Relaxed structures from a DFT study of Fe on Nb's site in LiNbO3 (R3c)

They can include metastable forms and reference structures, such as a clean host or a free molecule. Learned potentials proposed many of the starting structures, and made any amorphous part.

A periodic cell (1 Fe, 16 Li, 15 Nb and 48 O atoms, charge +6, net moment 3 μB), relaxed in DD-RSH-CAM with forces of up to 0.68 eV/Å left:
80
Lattice="-5.1376 -8.8986 0 -10.2753 0 0 -5.1376 -2.9662 -9.2559" pbc="T T T"
Li -12.637 -7.508 -9.182
Nb -15.029 -5.943 -8.852
Nb -17.801 -10.256 -8.647
Nb -10.247 -5.891 -8.58
Nb -12.972 -10.341 -8.513
O -14.427 -4.427 -7.931
O -6.916 -2.853 -7.663
O -14.561 -10.59 -7.613
O -9.447 -10.404 -7.587
O -12.229 -8.911 -7.605
O -17.381 -8.766 -7.629
O -14.332 -7.182 -7.64
O -9.091 -7.058 -7.591
O -11.769 -6.273 -7.575
O -9.833 -4.343 -7.643
O -12.034 -2.691 -7.526
Fe -5.224 -3.19 -7.219
Li -10.343 -8.635 -7.102
Li -12.669 -4.563 -7.111
O -6.344 -5.683 -7.02
Li -15.422 -8.793 -6.933
Li -8.076 -4.191 -6.932
Nb -12.872 -7.461 -6.188
Nb -10.43 -2.898 -6.198
Nb -7.771 -7.482 -6.101
O -6.05 -4.813 -6.125
Li -10.358 -5.907 -5.537
O -8.756 -8.781 -5.26
O -13.884 -8.745 -5.33
O -11.176 -7.78 -5.335
O -16.38 -7.658 -5.294
O -13.401 -5.922 -5.281
O -8.37 -5.924 -5.253
O -11.475 -4.221 -5.345
O -8.784 -3.299 -5.334
O -16.095 -10.328 -5.249
O -4.194 -2.868 -5.213
O -5.235 -2.372 -4.999
Li -8.041 -1.627 -4.575
Li -15.314 -6.035 -4.487
Li -7.585 -10.237 -4.348
Nb -15.411 -8.858 -3.926
Nb -10.163 -8.659 -3.77
Nb -12.742 -4.637 -3.769
Nb -7.935 -4.504 -3.809
O -7.116 -2.939 -3.232
O -11.845 -9.129 -3.059
O -4.205 -4.709 -3.099
O -12.321 -2.961 -3.075
O -14.82 -7.377 -2.977
O -6.743 -5.68 -3.01
O -9.253 -1.251 -2.995
O -4.103 -1.192 -2.99
O -6.69 -9.159 -2.924
O -9.55 -7.281 -2.848
O -11.856 -5.855 -2.794
O -9.464 -4.563 -2.834
Li -10.399 -2.784 -2.579
Li -12.941 -7.453 -2.327
Li -5.115 -3.031 -2.321
Li -7.614 -7.436 -2.228
Nb -7.566 -1.385 -1.732
Nb -5.186 -5.926 -1.588
Nb -10.248 -5.833 -1.48
Nb -2.592 -1.481 -1.55
Li -15.39 -8.924 -1.06
O -13.381 -8.87 -0.786
O -8.545 -2.908 -0.814
O -8.325 -8.865 -0.687
O -6.167 -7.213 -0.716
O -5.705 -4.404 -0.677
O -3.552 -2.799 -0.679
O -11.175 -1.787 -0.718
O -6.044 -1.74 -0.749
O -11.207 -7.25 -0.584
O -13.821 -6.217 -0.648
O -8.647 -6.099 -0.616
O -10.968 -4.437 -0.498
Li -2.691 -4.472 -0.066
Li -5.067 -0.056 -0.001

A periodic cell (16 Li, 16 Nb and 48 O atoms), relaxed in HSE06 with forces of up to 0.14 eV/Å left:
80
Lattice="-5.1376 -8.8986 0 -10.2753 0 0 -5.1376 -2.9662 -9.2559" pbc="T T T"
Nb -17.981 -10.374 -8.571
Nb -12.831 -10.374 -8.574
Nb -15.408 -5.919 -8.573
Nb -10.267 -5.926 -8.573
O -14.473 -10.596 -7.707
O -9.338 -10.593 -7.699
O -17.347 -8.856 -7.701
O -12.206 -8.855 -7.695
O -14.406 -7.24 -7.704
O -9.269 -7.239 -7.7
O -11.903 -6.148 -7.7
O -6.768 -6.147 -7.699
O -14.774 -4.406 -7.697
O -9.637 -4.403 -7.699
O -11.841 -2.788 -7.697
O -6.698 -2.786 -7.698
Li -15.406 -8.899 -7.002
Li -10.271 -8.885 -6.975
Li -12.826 -4.45 -6.981
Li -7.71 -4.447 -6.974
Nb -12.838 -7.409 -6.26
Nb -7.699 -7.405 -6.261
Nb -10.272 -2.96 -6.266
Nb -5.135 -2.953 -6.264
O -16.035 -10.334 -5.393
O -10.901 -10.334 -5.384
O -13.84 -8.72 -5.38
O -8.709 -8.717 -5.38
O -16.345 -7.62 -5.376
O -11.21 -7.626 -5.373
O -13.475 -5.886 -5.392
O -8.336 -5.885 -5.39
O -11.281 -4.267 -5.389
O -6.137 -4.264 -5.39
O -13.779 -3.172 -5.382
O -8.641 -3.179 -5.386
Li -17.973 -10.371 -4.664
Li -12.839 -10.375 -4.668
Li -15.409 -5.926 -4.668
Li -10.269 -5.918 -4.625
Nb -12.838 -4.443 -3.951
Nb -7.702 -4.439 -3.95
Nb -15.406 -8.894 -3.947
Nb -10.265 -8.891 -3.946
O -11.898 -9.119 -3.066
O -6.766 -9.119 -3.072
O -14.779 -7.377 -3.064
O -9.641 -7.371 -3.068
O -11.834 -5.749 -3.074
O -6.699 -5.748 -3.074
O -9.336 -4.665 -3.077
O -4.2 -4.674 -3.079
O -12.212 -2.926 -3.069
O -7.08 -2.918 -3.074
O -9.273 -1.299 -3.063
O -4.129 -1.301 -3.064
Li -5.132 -2.968 -2.35
Li -12.835 -7.422 -2.339
Li -7.688 -7.411 -2.344
Li -10.266 -2.965 -2.347
Nb -10.271 -5.928 -1.631
Nb -5.13 -5.919 -1.639
Nb -7.707 -1.478 -1.633
Nb -2.574 -1.478 -1.635
O -13.474 -8.85 -0.76
O -8.332 -8.85 -0.76
O -11.278 -7.243 -0.762
O -6.144 -7.231 -0.766
O -13.776 -6.141 -0.752
O -10.908 -4.412 -0.759
O -5.763 -4.399 -0.763
O -8.717 -2.785 -0.764
O -3.576 -2.788 -0.758
O -11.217 -1.701 -0.752
O -8.641 -6.138 -0.749
O -6.078 -1.696 -0.747
Li -15.407 -8.888 -0.102
Li -10.275 -8.878 -0.042
Li -12.839 -4.445 -0.031
Li -7.711 -4.442 -0.034

A periodic cell (1 Fe, 16 Li, 15 Nb and 48 O atoms, charge +6, net moment 3 μB), relaxed in HSE06 with forces of up to 0.14 eV/Å left:
80
Lattice="-5.1376 -8.8986 0 -10.2753 0 0 -5.1376 -2.9662 -9.2559" pbc="T T T"
Li -12.652 -7.493 -9.171
Nb -15.054 -5.935 -8.839
Nb -17.808 -10.275 -8.652
Nb -10.252 -5.893 -8.578
Nb -12.954 -10.334 -8.522
O -14.426 -4.417 -7.887
O -6.88 -2.872 -7.669
O -14.548 -10.576 -7.608
O -9.412 -10.403 -7.552
O -12.211 -8.905 -7.606
O -17.369 -8.775 -7.632
O -14.359 -7.2 -7.633
O -9.094 -7.078 -7.596
O -11.788 -6.259 -7.573
O -9.807 -4.341 -7.643
O -12.011 -2.717 -7.541
Fe -5.188 -3.135 -7.228
Li -10.334 -8.648 -7.084
Li -12.668 -4.552 -7.077
O -6.363 -5.687 -7.038
Li -15.419 -8.803 -6.947
Li -8.051 -4.213 -6.93
Nb -12.883 -7.457 -6.185
Nb -10.414 -2.9 -6.198
Nb -7.762 -7.488 -6.108
O -6.049 -4.819 -6.124
Li -10.355 -5.91 -5.504
O -16.117 -10.327 -5.258
O -13.866 -8.774 -5.326
O -8.758 -8.808 -5.274
O -11.177 -7.761 -5.332
O -16.36 -7.644 -5.3
O -13.438 -5.909 -5.285
O -8.375 -5.925 -5.258
O -11.463 -4.231 -5.339
O -8.75 -3.284 -5.337
O -4.2 -2.876 -5.231
O -5.275 -2.377 -5.04
Li -8.004 -1.624 -4.575
Li -15.324 -6.021 -4.492
Li -7.607 -10.254 -4.363
Nb -15.414 -8.862 -3.933
Nb -10.166 -8.661 -3.774
Nb -12.754 -4.628 -3.772
Nb -7.927 -4.499 -3.813
O -7.102 -2.931 -3.208
O -11.863 -9.116 -3.061
O -4.224 -4.694 -3.095
O -12.311 -2.956 -3.072
O -14.809 -7.38 -2.972
O -6.745 -5.699 -3.018
O -9.263 -1.265 -2.986
O -4.118 -1.212 -2.991
O -6.702 -9.146 -2.921
O -9.532 -7.274 -2.859
O -9.478 -4.556 -2.851
O -11.86 -5.869 -2.812
Li -10.398 -2.794 -2.576
Li -12.936 -7.457 -2.326
Li -5.117 -3.023 -2.33
Li -7.617 -7.431 -2.23
Nb -7.575 -1.391 -1.726
Nb -5.182 -5.915 -1.587
Nb -10.255 -5.835 -1.478
Nb -2.597 -1.483 -1.548
Li -15.402 -8.914 -1.082
O -13.408 -8.865 -0.766
O -8.555 -2.91 -0.792
O -8.342 -8.86 -0.683
O -6.165 -7.222 -0.71
O -13.807 -6.195 -0.661
O -5.729 -4.392 -0.681
O -3.55 -2.818 -0.682
O -11.173 -1.776 -0.708
O -6.034 -1.722 -0.747
O -11.198 -7.272 -0.603
O -8.636 -6.083 -0.619
O -10.99 -4.43 -0.496
Li -2.693 -4.479 -0.059
Li -5.072 -0.061 -0.002

A periodic cell (1 Fe, 16 Li, 15 Nb and 48 O atoms, charge +5, net moment 4 μB), relaxed in HSE06 with forces of up to 0.28 eV/Å left:
80
Lattice="-5.1376 -8.8986 0 -10.2753 0 0 -5.1376 -2.9662 -9.2559" pbc="T T T"
Li -12.659 -7.496 -9.201
Li -10.306 -2.969 -9.204
Nb -15.053 -5.943 -8.819
Nb -10.235 -5.893 -8.574
Nb -17.985 -10.3 -8.52
Nb -12.937 -10.344 -8.523
O -14.418 -4.443 -7.868
O -6.883 -2.868 -7.675
O -14.535 -10.569 -7.599
O -9.375 -10.456 -7.638
O -12.196 -8.903 -7.609
O -17.372 -8.777 -7.612
O -14.348 -7.216 -7.637
O -9.1 -7.107 -7.607
O -11.778 -6.253 -7.572
O -9.76 -4.37 -7.62
O -11.914 -2.746 -7.605
Li -10.287 -8.761 -7.205
Fe -5.157 -3.103 -7.232
O -6.364 -5.706 -7.058
Li -12.654 -4.557 -7.084
Li -15.429 -8.81 -6.969
Li -8.013 -4.217 -6.894
Nb -12.862 -7.468 -6.189
Nb -10.397 -2.885 -6.213
Nb -7.764 -7.491 -6.11
O -6.053 -4.836 -6.136
Li -10.357 -5.905 -5.51
O -11.469 -4.216 -5.361
O -16.12 -10.326 -5.265
O -13.857 -8.778 -5.324
O -11.175 -7.754 -5.315
O -16.359 -7.641 -5.301
O -13.43 -5.914 -5.301
O -8.388 -5.924 -5.267
O -8.74 -3.272 -5.33
O -8.746 -8.791 -5.241
O -4.248 -2.856 -5.195
O -5.317 -2.326 -5.082
Li -7.989 -1.621 -4.555
Li -15.325 -6.017 -4.506
Li -7.609 -10.246 -4.356
Nb -15.405 -8.862 -3.929
Nb -10.168 -8.661 -3.765
Nb -12.746 -4.619 -3.792
Nb -7.945 -4.5 -3.805
O -7.102 -2.93 -3.19
O -11.863 -9.127 -3.063
O -4.226 -4.685 -3.121
O -12.306 -2.954 -3.077
O -14.799 -7.381 -2.98
O -6.74 -5.7 -3.041
O -9.27 -1.273 -2.989
O -4.119 -1.218 -2.987
O -6.703 -9.14 -2.92
O -9.54 -7.278 -2.844
O -11.847 -5.853 -2.843
O -9.473 -4.568 -2.846
Li -10.391 -2.821 -2.539
Li -5.108 -3.015 -2.336
Li -12.91 -7.425 -2.223
Li -7.615 -7.394 -2.235
Nb -7.573 -1.397 -1.715
Nb -5.168 -5.903 -1.602
Nb -2.596 -1.47 -1.541
Nb -10.304 -5.89 -1.421
Li -15.4 -8.887 -1.054
O -13.417 -8.873 -0.773
O -8.556 -2.906 -0.793
O -8.36 -8.861 -0.677
O -6.179 -7.203 -0.74
O -13.799 -6.164 -0.706
O -5.728 -4.382 -0.693
O -3.546 -2.821 -0.69
O -11.178 -1.759 -0.695
O -6.035 -1.709 -0.726
O -11.268 -7.243 -0.609
O -8.645 -6.088 -0.611
O -10.997 -4.41 -0.492
Li -2.673 -4.493 -0.076

A periodic cell (1 Fe, 16 Li, 15 Nb and 48 O atoms, charge +4, net moment 3 μB), relaxed in HSE06 with forces of up to 0.30 eV/Å left:
80
Lattice="-5.1376 -8.8986 0 -10.2753 0 0 -5.1376 -2.9662 -9.2559" pbc="T T T"
Li -12.69 -7.507 -9.206
Li -10.294 -2.954 -9.213
Nb -15.061 -5.901 -8.791
Nb -10.257 -5.893 -8.579
Nb -12.908 -10.36 -8.521
Nb -17.996 -10.303 -8.532
O -14.495 -4.397 -7.859
O -9.398 -10.453 -7.726
O -14.527 -10.575 -7.611
O -12.21 -8.876 -7.634
O -17.38 -8.768 -7.632
O -14.365 -7.207 -7.632
O -9.132 -7.115 -7.606
O -11.797 -6.221 -7.573
O -9.754 -4.364 -7.639
O -6.815 -2.814 -7.632
O -11.921 -2.74 -7.609
Li -10.299 -8.76 -7.195
O -6.402 -5.712 -7.057
Li -15.434 -8.815 -6.954
Li -12.717 -4.537 -7.03
Fe -5.114 -3.048 -6.963
Li -7.995 -4.185 -6.94
Nb -12.878 -7.477 -6.191
Nb -10.39 -2.885 -6.225
Nb -7.771 -7.497 -6.118
O -6.08 -4.875 -6.104
Li -10.381 -5.925 -5.477
O -11.452 -4.215 -5.36
O -8.726 -3.274 -5.35
O -16.108 -10.329 -5.277
O -13.872 -8.773 -5.326
O -8.747 -8.801 -5.258
O -11.185 -7.783 -5.337
O -16.375 -7.653 -5.303
O -13.431 -5.918 -5.305
O -8.414 -5.941 -5.265
O -3.863 -2.857 -5.243
O -5.087 -2.404 -5.101
Li -7.969 -1.611 -4.561
Li -15.32 -6.034 -4.518
Li -2.538 -1.449 -4.409
Nb -15.433 -8.876 -3.89
Nb -10.17 -8.733 -3.798
Nb -12.781 -4.568 -3.817
Nb -7.939 -4.5 -3.829
O -7.106 -2.937 -3.192
O -11.879 -9.161 -3.094
O -6.745 -5.706 -3.055
O -4.245 -4.675 -3.114
O -14.802 -7.367 -3.01
O -12.278 -2.951 -3.031
O -9.275 -1.298 -3.007
O -6.742 -9.135 -2.942
O -9.59 -7.325 -2.874
O -11.869 -5.807 -2.876
O -9.461 -4.575 -2.864
O -4.112 -1.233 -2.939
Li -5.152 -2.973 -2.586
Li -10.38 -2.836 -2.489
Li -12.919 -7.399 -2.249
Li -7.641 -7.398 -2.233
Nb -7.586 -1.399 -1.718
Nb -5.173 -5.888 -1.614
Nb -2.596 -1.484 -1.534
Nb -10.314 -5.886 -1.443
O -13.416 -8.862 -0.783
O -8.564 -2.889 -0.781
O -8.342 -8.865 -0.655
O -6.193 -7.192 -0.747
O -13.801 -6.153 -0.737
O -5.744 -4.391 -0.683
O -3.522 -2.817 -0.651
O -11.17 -1.753 -0.692
O -6.046 -1.7 -0.734
Li -15.395 -8.858 -0.645
O -11.282 -7.239 -0.635
O -8.663 -6.103 -0.631
O -10.982 -4.404 -0.506
Li -2.664 -4.498 -0.079

A periodic cell (1 Fe, 16 Li, 15 Nb and 48 O atoms, charge +1, net moment 8 μB), relaxed in HSE06 with forces of up to 0.26 eV/Å left:
80
Lattice="-5.1376 -8.8986 0 -10.2753 0 0 -5.1376 -2.9662 -9.2559" pbc="T T T"
Li -12.833 -7.403 -9.252
Li -7.718 -7.404 -9.254
Li -10.278 -2.969 -9.251
Nb -10.271 -5.928 -8.571
Nb -17.991 -10.364 -8.533
Nb -12.849 -10.395 -8.534
Nb -15.395 -5.925 -8.53
O -14.497 -10.615 -7.663
O -9.372 -10.528 -7.682
O -17.349 -8.842 -7.658
O -14.392 -7.248 -7.661
O -9.233 -7.21 -7.676
O -11.895 -6.202 -7.678
O -14.7 -4.418 -7.676
O -9.689 -4.397 -7.672
O -6.748 -2.853 -7.685
O -12.191 -8.903 -7.64
O -6.745 -6.104 -7.632
O -11.891 -2.792 -7.639
Li -10.211 -8.782 -7.059
Li -12.774 -4.549 -7.059
Li -7.819 -4.427 -7.03
Li -15.41 -8.9 -6.936
Fe -5.136 -2.964 -6.577
Nb -12.858 -7.44 -6.232
Nb -7.68 -7.409 -6.228
Nb -10.294 -2.94 -6.228
O -16.054 -10.328 -5.352
O -13.865 -8.736 -5.355
O -8.727 -8.683 -5.36
O -11.2 -7.71 -5.354
O -13.434 -5.907 -5.355
O -8.291 -5.848 -5.354
O -11.357 -4.252 -5.363
O -8.676 -3.219 -5.353
O -11.005 -10.433 -5.272
O -16.34 -7.631 -5.342
O -6.035 -4.32 -5.279
O -13.802 -3.06 -5.273
Li -7.722 -10.303 -4.601
Li -15.33 -5.948 -4.599
Li -10.274 -5.929 -4.636
Li -7.758 -1.537 -4.589
Nb -15.411 -8.895 -3.914
Nb -10.263 -8.851 -3.885
Nb -12.801 -4.481 -3.883
Nb -7.758 -4.472 -3.877
O -4.218 -4.666 -3.093
O -7.06 -2.922 -3.093
O -4.129 -1.327 -3.09
O -11.891 -9.097 -3.007
O -6.773 -9.136 -3.044
O -14.791 -7.369 -3.039
O -9.62 -7.355 -3.011
O -11.833 -5.796 -3.011
O -6.743 -5.759 -2.999
O -9.382 -4.657 -3.012
O -12.196 -2.963 -2.998
O -9.258 -1.304 -3.044
Li -12.853 -7.425 -2.27
Li -7.687 -7.424 -2.269
Li -5.129 -2.97 -2.339
Li -10.277 -2.944 -2.272
Nb -5.15 -5.928 -1.61
Nb -7.703 -1.474 -1.61
Nb -2.567 -1.484 -1.61
Nb -10.277 -5.93 -1.549
O -13.478 -8.857 -0.727
O -8.342 -8.857 -0.742
O -11.283 -7.247 -0.695
O -6.146 -7.243 -0.727
O -13.782 -6.146 -0.732
O -8.644 -6.147 -0.689
O -10.915 -4.41 -0.688
O -5.762 -4.408 -0.733
O -8.712 -2.792 -0.74
O -3.583 -2.788 -0.737
O -11.211 -1.703 -0.721
O -6.078 -1.705 -0.722
Li -15.416 -8.889 -0.144

A periodic cell (1 Fe, 16 Li, 15 Nb and 48 O atoms, net moment 7 μB), relaxed in HSE06 with forces of up to 0.19 eV/Å left:
80
Lattice="-5.1376 -8.8986 0 -10.2753 0 0 -5.1376 -2.9662 -9.2559" pbc="T T T"
Li -17.969 -7.422 -9.236
Nb -10.255 -5.921 -8.556
Nb -18.021 -10.375 -8.532
Nb -12.85 -10.391 -8.54
Nb -15.406 -5.939 -8.535
O -14.501 -10.603 -7.673
O -9.362 -10.589 -7.663
O -17.359 -8.854 -7.663
O -14.396 -7.26 -7.667
O -9.256 -7.239 -7.684
O -11.897 -6.197 -7.68
O -6.763 -6.157 -7.66
O -14.726 -4.443 -7.663
O -9.662 -4.413 -7.652
O -11.866 -2.799 -7.677
O -6.745 -2.844 -7.718
O -12.188 -8.901 -7.639
Li -10.205 -8.852 -7.038
Li -12.793 -4.545 -7.043
Li -15.434 -8.894 -6.942
Li -7.717 -4.456 -6.902
Fe -5.232 -3.067 -6.472
Nb -12.852 -7.435 -6.235
Nb -7.713 -7.42 -6.229
Nb -10.304 -2.926 -6.244
O -16.065 -10.318 -5.361
O -13.871 -8.728 -5.357
O -8.745 -8.731 -5.372
O -13.447 -5.902 -5.367
O -8.356 -5.903 -5.363
O -11.379 -4.235 -5.385
O -11.045 -10.417 -5.279
O -11.211 -7.716 -5.349
O -16.359 -7.627 -5.34
O -6.21 -4.27 -5.331
O -8.713 -3.184 -5.331
O -13.824 -3.085 -5.26
Li -5.13 -5.834 -4.655
Li -7.739 -10.311 -4.593
Li -10.193 -5.873 -4.561
Li -7.796 -1.504 -4.578
Nb -7.619 -4.429 -3.962
Nb -15.411 -8.876 -3.915
Nb -10.262 -8.863 -3.89
Nb -12.792 -4.476 -3.89
O -9.331 -4.709 -3.062
O -4.192 -4.662 -3.075
O -4.134 -1.34 -3.083
O -11.888 -9.092 -2.999
O -6.779 -9.129 -3.046
O -14.774 -7.375 -3.031
O -9.597 -7.385 -3.013
O -11.813 -5.796 -3.043
O -6.685 -5.759 -3.026
O -12.185 -2.956 -3.003
O -7.082 -2.895 -3.033
O -9.263 -1.294 -3.047
Li -7.679 -7.403 -2.286
Li -10.222 -2.996 -2.325
Li -5.125 -2.967 -2.327
Li -12.813 -7.419 -2.241
Nb -10.233 -5.9 -1.597
Nb -5.141 -5.929 -1.611
Nb -7.704 -1.475 -1.599
Nb -2.553 -1.481 -1.602
O -8.348 -8.854 -0.75
O -13.478 -8.843 -0.731
O -11.267 -7.207 -0.731
O -6.14 -7.237 -0.73
O -13.777 -6.143 -0.727
O -8.611 -6.138 -0.701
O -10.892 -4.388 -0.729
O -5.759 -4.402 -0.742
O -8.711 -2.785 -0.729
O -3.577 -2.785 -0.732
O -11.214 -1.686 -0.706
O -6.077 -1.695 -0.707
Li -15.409 -8.888 -0.033
Li -10.301 -8.864 -0.009
Li -7.681 -4.44 0

A periodic cell (1 Fe, 16 Li, 15 Nb and 48 O atoms, charge -1, net moment 4 μB), relaxed in HSE06 with forces of up to 0.15 eV/Å left:
80
Lattice="-5.1376 -8.8986 0 -10.2753 0 0 -5.1376 -2.9662 -9.2559" pbc="T T T"
Li -10.274 -11.817 -9.13
Nb -17.989 -10.367 -8.554
Nb -12.836 -10.403 -8.539
Nb -15.41 -5.881 -8.509
Nb -10.271 -5.926 -8.53
O -14.494 -10.598 -7.677
O -9.318 -10.595 -7.705
O -12.222 -8.859 -7.682
O -17.339 -8.841 -7.673
O -14.415 -7.221 -7.654
O -9.277 -7.246 -7.666
O -11.904 -6.144 -7.652
O -6.771 -6.149 -7.663
O -9.629 -4.416 -7.656
O -11.833 -2.788 -7.688
O -6.703 -2.771 -7.653
O -14.839 -4.377 -7.549
Li -15.424 -8.897 -6.977
Li -10.303 -9.015 -6.943
Li -12.887 -4.374 -6.905
Li -7.627 -4.411 -6.903
Nb -12.847 -7.432 -6.236
Nb -7.72 -7.425 -6.231
Nb -10.282 -2.952 -6.24
Fe -5.128 -2.998 -6.242
O -10.843 -10.49 -5.407
O -16.064 -10.335 -5.358
O -8.7 -8.76 -5.355
O -13.857 -8.744 -5.362
O -11.213 -7.73 -5.372
O -8.369 -5.925 -5.354
O -11.302 -4.261 -5.376
O -16.359 -7.625 -5.344
O -13.465 -5.932 -5.334
O -6.223 -4.297 -5.333
O -13.798 -3.207 -5.337
O -8.674 -3.163 -5.333
Li -5.15 -5.894 -4.672
Li -12.881 -1.52 -4.697
Li -7.684 -1.527 -4.66
Li -10.276 -5.871 -4.584
Nb -12.888 -4.395 -3.955
Nb -7.62 -4.445 -3.965
Nb -15.413 -8.897 -3.913
Nb -10.241 -8.919 -3.929
O -11.904 -9.159 -3.084
O -11.84 -5.721 -3.072
O -9.334 -4.704 -3.07
O -6.77 -9.108 -3.029
O -14.769 -7.387 -3.034
O -9.645 -7.421 -3.044
O -6.697 -5.779 -3.023
O -4.215 -4.668 -3.035
O -12.201 -2.916 -3.025
O -7.086 -2.937 -3.009
O -9.285 -1.316 -3.032
O -4.129 -1.332 -3.023
Li -12.803 -7.383 -2.354
Li -10.247 -2.996 -2.355
Li -7.721 -7.397 -2.299
Li -5.14 -2.966 -2.327
Nb -10.276 -5.87 -1.632
Nb -5.141 -5.929 -1.603
Nb -7.703 -1.471 -1.607
Nb -2.551 -1.486 -1.596
O -11.282 -7.212 -0.776
O -8.341 -8.86 -0.73
O -13.465 -8.845 -0.744
O -6.141 -7.238 -0.717
O -13.78 -6.126 -0.728
O -8.654 -6.142 -0.74
O -10.897 -4.371 -0.717
O -5.77 -4.404 -0.728
O -8.712 -2.757 -0.684
O -3.561 -2.788 -0.718
O -11.208 -1.668 -0.678
O -6.073 -1.688 -0.718
Li -10.294 -8.851 -0.029
Li -7.718 -4.465 -0.025
Li -12.82 -4.446 -0.008

A periodic cell (1 Fe, 16 Li, 15 Nb and 48 O atoms, charge +3, net moment 4 μB), relaxed in HSE06 with forces of up to 0.21 eV/Å left:
80
Lattice="-5.1376 -8.8986 0 -10.2753 0 0 -5.1376 -2.9662 -9.2559" pbc="T T T"
Li -7.802 -7.436 -9.229
Li -12.797 -7.238 -9.245
Li -10.279 -3.002 -9.216
Nb -13.037 -10.092 -8.765
Nb -15.449 -6.009 -8.555
Nb -18.013 -10.433 -8.499
Nb -10.256 -5.918 -8.542
O -14.441 -10.574 -7.663
O -12.198 -8.828 -7.687
O -14.416 -7.241 -7.653
O -9.236 -7.227 -7.661
O -9.629 -4.406 -7.651
O -11.794 -2.803 -7.659
O -9.326 -10.752 -7.604
O -17.394 -8.882 -7.626
O -11.878 -6.169 -7.649
O -6.744 -6.137 -7.606
O -14.661 -4.436 -7.631
Li -10.233 -8.864 -7.1
O -6.597 -2.507 -7.141
Li -12.712 -4.509 -6.976
Li -15.443 -8.902 -6.886
Li -7.83 -4.616 -6.833
Fe -4.904 -3.319 -6.394
Nb -12.823 -7.45 -6.209
Nb -7.723 -7.47 -6.218
Nb -10.263 -2.956 -6.225
O -11.38 -10.81 -6.062
O -5.874 -4.339 -5.502
O -11.291 -4.256 -5.352
O -13.827 -3.198 -5.375
O -8.601 -3.247 -5.366
O -16.027 -10.358 -5.333
O -8.799 -8.768 -5.347
O -13.857 -8.728 -5.343
O -16.375 -7.675 -5.334
O -11.185 -7.737 -5.318
O -13.418 -5.919 -5.329
O -8.298 -5.905 -5.325
Li -10.289 -5.88 -4.814
Li -7.736 -10.356 -4.623
Li -15.366 -6.002 -4.61
Li -7.884 -1.491 -4.538
Nb -15.426 -8.901 -3.902
Nb -12.864 -4.433 -3.924
Nb -7.774 -4.449 -3.873
Nb -10.184 -8.741 -3.804
O -11.863 -9.138 -3.1
O -7.051 -2.91 -3.084
O -6.783 -9.124 -3.02
O -14.812 -7.381 -3.013
O -11.834 -5.786 -3.02
O -6.692 -5.733 -3.041
O -4.179 -4.684 -3.021
O -9.358 -4.604 -2.994
O -12.241 -2.928 -3.038
O -9.258 -1.301 -3.034
O -4.137 -1.279 -3.044
O -9.539 -7.302 -2.911
Li -12.929 -7.491 -2.351
Li -7.585 -7.404 -2.444
Li -5.118 -2.951 -2.364
Li -10.272 -2.875 -2.35
Nb -10.463 -5.877 -1.637
Nb -5.141 -5.914 -1.58
Nb -7.671 -1.493 -1.616
Nb -2.562 -1.455 -1.56
O -13.409 -8.834 -0.762
O -11.235 -7.217 -0.685
O -6.173 -7.237 -0.673
O -13.813 -6.182 -0.667
O -8.681 -5.96 -0.696
O -10.987 -4.367 -0.683
O -5.762 -4.4 -0.714
O -3.561 -2.776 -0.723
O -8.719 -2.749 -0.708
O -11.21 -1.655 -0.668
O -6.056 -1.707 -0.715
O -8.295 -8.822 -0.626
Li -15.318 -8.872 -0.252

A periodic cell (1 Fe, 16 Li, 15 Nb and 48 O atoms, charge +6, net moment 3 μB), relaxed in DD-RSH-CAM with forces of up to 0.15 eV/Å left:
80
Lattice="-5.1376 -8.8986 0 -10.2753 0 0 -5.1376 -2.9662 -9.2559" pbc="T T T"
Li -12.635 -7.507 -9.181
Nb -15.026 -5.943 -8.85
Nb -17.796 -10.25 -8.647
Nb -10.249 -5.894 -8.576
Nb -12.978 -10.338 -8.512
O -14.411 -4.446 -7.91
O -6.933 -2.851 -7.656
O -14.567 -10.586 -7.61
O -9.449 -10.396 -7.593
O -12.232 -8.909 -7.607
O -17.378 -8.761 -7.629
O -14.336 -7.189 -7.638
O -9.088 -7.056 -7.586
O -11.771 -6.274 -7.571
O -9.838 -4.34 -7.643
O -12.036 -2.69 -7.524
Fe -5.227 -3.186 -7.272
Li -10.344 -8.635 -7.092
Li -12.663 -4.56 -7.105
O -6.366 -5.689 -7.032
Li -15.422 -8.791 -6.94
Li -8.083 -4.186 -6.935
Nb -12.875 -7.461 -6.191
Nb -10.433 -2.899 -6.196
Nb -7.768 -7.48 -6.101
O -6.064 -4.814 -6.137
Li -10.36 -5.908 -5.519
O -13.882 -8.751 -5.327
O -8.753 -8.777 -5.259
O -11.18 -7.778 -5.33
O -16.377 -7.655 -5.289
O -13.402 -5.929 -5.272
O -11.478 -4.221 -5.34
O -8.789 -3.303 -5.332
O -16.098 -10.33 -5.244
O -8.374 -5.931 -5.242
O -4.159 -2.86 -5.216
O -5.222 -2.376 -5.056
Li -8.04 -1.633 -4.575
Li -15.313 -6.032 -4.486
Li -7.582 -10.232 -4.343
Nb -15.41 -8.859 -3.934
Nb -10.16 -8.658 -3.769
Nb -12.745 -4.633 -3.766
Nb -7.934 -4.503 -3.805
O -7.12 -2.936 -3.231
O -11.841 -9.128 -3.051
O -4.204 -4.716 -3.09
O -12.32 -2.962 -3.066
O -14.823 -7.384 -2.966
O -6.744 -5.679 -3.005
O -9.255 -1.248 -2.988
O -4.099 -1.192 -2.993
O -6.681 -9.159 -2.913
O -9.548 -7.279 -2.848
O -11.857 -5.857 -2.797
O -9.468 -4.561 -2.837
Li -10.397 -2.785 -2.579
Li -12.939 -7.453 -2.326
Li -5.108 -3.033 -2.319
Li -7.619 -7.436 -2.225
Nb -7.569 -1.387 -1.728
Nb -5.188 -5.927 -1.582
Nb -10.246 -5.832 -1.482
Nb -2.588 -1.477 -1.544
Li -15.391 -8.923 -1.135
O -13.382 -8.872 -0.784
O -8.548 -2.914 -0.811
O -8.33 -8.863 -0.685
O -6.168 -7.217 -0.713
O -5.702 -4.406 -0.67
O -3.551 -2.795 -0.672
O -11.173 -1.781 -0.708
O -6.043 -1.745 -0.749
O -11.202 -7.252 -0.585
O -13.82 -6.215 -0.646
O -8.645 -6.095 -0.621
O -10.968 -4.434 -0.5
Li -2.69 -4.467 -0.064
Li -5.07 -0.062 -0.009
